DFT results

| compound | symmetry | functional | bulk modulus [GPa] | experimental value |
|---|---|---|---|---|
| C2H4O2N2 | P2_1/c | r2SCAN+rVV10 | 24 | - |
| V6MoAl | Amm2 | r2SCAN | 192 | - |
| Co10AlB3 | Fm-3m | r2SCAN | 223 | - |
| YbFe2Ge2 | I4/mmm | r2SCAN | 93 | bulk modulus 161 GPa (powder, 295 K, synchrotron XRD in a diamond anvil cell to 53 GPa) |
| Zr2V3Al | R-3m | r2SCAN | 104 | - |
| VIr2Pd | Ama2 | r2SCAN | 298 | - |
| Pr2Co2I | P6_3/mmc | r2SCAN+rVV10 | 58 | - |
| TbRhSb | Pnma | r2SCAN | 121 | - |
| Y2Pt4Ga3Sn | P-4m2 | r2SCAN | 141 | - |
| Sc2RhAl8 | P4/mmm | r2SCAN | 103 | - |
| La3Se2S | Immm | r2SCAN+rVV10 | 79 | - |
| AgSbSe | Pnma | r2SCAN+rVV10 | 46 | - |